InGaS2 in P-6m2 / MACE-MPA-0+D3(BJ) (machine-learned potential) / lowest q = 0 optical phonon frequency ν_opt (minus sign if imaginary) 17.09 1/cm
Bi2InGaO6 in P-6m2 / DFT (LDA) (remark: doubtful: it includes the strain energy of another functional's geometry) / formation enthalpy -1.70 eV/atom
Ge5SiN8 in R-3m, uniaxially strained by -3.6% along [1-100] / HSE06@PBE / calculated band gap 3.04 eV
GeSi3C4 in R3m, pressurized to 10 GPa / DFT-PBEsol (remark: doubtful: the k-mesh, or the interpolation on it, may be too coarse) / density of states within about 0.2 eV of the Fermi energy 0.096 states/eV per atom
TiTaW6 in Pmmm, (001)-plane biaxial strain: +0.8% / SCAN / density of states within about 0.2 eV of the Fermi energy 0.502 states/eV per atom
HfZr5N6 in C2/m, +0.5% uniaxial strain along [001] / PET-MAD-S 1.6 (machine-learned potential) / cell volume per atom 12.1 Å^3/atom
rock-salt RbF in Fm-3m / DFT-PBE / static dielectric constant 7.3 [experimental value: static permittivity 6.48 (293 K)]
Al2BAs3 in P3m1 / CHGNet 0.3.0 (machine-learned potential) / C44 10.21 GPa / VRH Poisson's ratio 0.410 / estimated Vickers hardness (empirical correlation) 1.836 GPa / longitudinal acoustic velocity (polycrystalline average) 4.439 km s⁻¹ / transverse acoustic velocity vT in polycrystalline form 1.735 km s⁻¹ / Debye temperature from elastic constants 216.3 K
BaSrTi2O6 in P4/mmm / DFT-PBEsol / formation enthalpy -3.39 eV/atom
BaAu2 in P6/mmm / DFT (r2SCAN) / mean Fermi velocity ⟨vF⟩ 7.435 10⁵ m/s
GaAl3N4 in P-4m2, (110)-plane biaxial strain: -3.6%, cell clamped out of plane / DFT-PBEsol (remark: doubtful) / hole eff. mass (directional harmonic avg.) 0.694 m_e
In5P2As3 in R3m / SevenNet-l3i5+D3(BJ) (machine-learned potential) / cell volume per atom 27.4 Å^3/atom
NbWMo2Se8 in P3m1, pressurized to 8 GPa / DFT-PBEsol / density of states within about 0.4 eV of the Fermi energy 0.215 states/eV per atom
InAlB2N4 in Pm / DFT-PBE / ⟨d⟩ from the In site to its 4 NNs 2.135 Å
TlLiI2 in P4/mmm / RPBE / electron effective mass 0.62 m_e
Sb in Pm-3m, at 1.5 GPa / DFT (LDA) / density of states within about 0.2 eV of the Fermi energy 0.493 states/eV per atom / mean Fermi velocity ⟨vF⟩ 15.78 10⁵ m/s